Computed values

QSGW run on 1T-PtS2 finished: calculated smallest direct gap = 1.553 eV
r2SCAN run on LaZnPO [No. 166], -1.5% uniaxial strain along [11-20] finished: calculated smallest direct gap = 1.433 eV [lab value: unstrained LaZnPO (P4/nmm): band gap 1.5 eV (approximate)]
r2SCAN run on CsK4CuO2Se [No. 123], -1.5% uniaxial strain along [001] finished: calculated smallest direct gap = 1.501 eV
PBEsol+D3(BJ) run on Mg5ZnO6 [No. 115], at 1.5 GPa finished: calculated smallest direct gap = 2.517 eV
r2SCAN run on ordered Mg0.25Cd0.25Zn0.5O [No. 156] finished: calculated smallest direct gap = 0.861 eV
HISS run on Cu2InGaS4 [I-4], +3.6% shear strain between [001] and [110] finished: calculated smallest direct gap = 2.332 eV, energy relative to the unstrained cell = 3.855 meV/atom, shear stress = 1.719 GPa
LDA run on Al6As5Sb [P-4m2], at 2 GPa finished: calculated smallest direct gap = 0.963 eV
TASK run on ZnGa2SiN4 [I-42m] finished: calculated smallest direct gap = 3.691 eV
LDA run on Cd2ZnSTe2 [No. 8] finished: calculated smallest direct gap = 0.441 eV
B1WC run on HfZrSnSe6 [No. 149], -1.5% biaxial strain in the (0001) plane finished: calculated smallest direct gap = 1.001 eV
r2SCAN run on RbSrCO3F [No. 187] finished: calculated smallest direct gap = 4.766 eV
HSE06 run on Mg2PbSiSb4 [No. 82], +1.6% biaxial strain in the (001) plane, other dimensions held finished: calculated smallest direct gap = 0.680 eV, energy relative to the unstrained cell = 4.725 meV/atom, mean in-plane stress, positive in tension = 1.397 GPa
LDA run on CaGa2As2O7 [No. 155] finished: calculated smallest direct gap = 3.897 eV
r²SCANh run on alpha-V2O5 [No. 59], +3% biaxial strain in the (100) plane finished: calculated smallest direct gap = 3.505 eV [lab value: unstrained V2O5 (Pmmn): smallest direct gap 2.3 eV (powder, diffuse reflectance)]
DD-r²SCANH run on Sr2GeN2F2 [No. 164] finished: calculated smallest direct gap = 4.369 eV
HISS+SOC run on ordered CdS0.75Te0.25 [No. 160] finished: calculated smallest direct gap = 0.680 eV
HSE06+D3(BJ) run on Sc2Se3 [No. 164], on the lattice of Sc2S3 finished: calculated smallest direct gap = 2.560 eV [lab value: unstrained Sc2Se3 (Fddd): band gap 2.13 eV]
M05 run on AuLaO2 [R-3m] finished: calculated smallest direct gap = 4.859 eV
HISS+SOC run on Lu3H3I2ClBr3 [No. 8] finished: calculated smallest direct gap = 4.921 eV
RS-DDH run on Sr2P2O2S3 [No. 12] finished: calculated smallest direct gap = 1.766 eV
GW (G₀W₀@r²SCAN) run on Mg2CdZnO4 [P-4m2], at 2 GPa finished: calculated smallest direct gap = 3.299 eV
PBEsol run on SnGeSi4 [No. 156], at 1 GPa (remark: doubtful: the gap is so narrow that the bands may be crossed or inverted) finished: calculated smallest direct gap = 0.240 eV
HSE06 run on PbGeSiN4 [No. 74], on the lattice of SnGeSiN4 finished: calculated smallest direct gap = 1.500 eV
HSE12 run on ordered Sn0.125Si0.875C [No. 216] finished: calculated smallest direct gap = 2.505 eV